## InGa4As5 (Imm2), (100) surface, 8.3 Å film
HSEsol results
conduction band minimum below the vacuum level: 3.77 eV

## WSiGe (P3212), (0001) surface, 11.1 Å film
DFT-r2SCAN results
computed energy gap: 0.00 eV

## trigonal In4TeSe2S (P3m1, No. 156), Zn(In) (site 1 of 4), 1 of 16 replaced
PBE+D3(BJ) results
lattice constant a: 4.050 Å
cell parameter along the c axis: 16.46 Å
average of the 4 shortest interatomic distances from the doping site: 2.531 Å
atomic volume change ΔΩ/Ω0: -1.873 %

## Ga5P2As3 (Cm), (010) surface, 7.9 Å film
PBEsol+D3 results
remark: doubtful: the k-points may have missed a band edge, or a crossing of bands
computed smallest direct gap: 1.265 eV
lab value: bulk GaAs0.6P0.4 (alloy, F-43m): band gap 1.91 eV (300 K)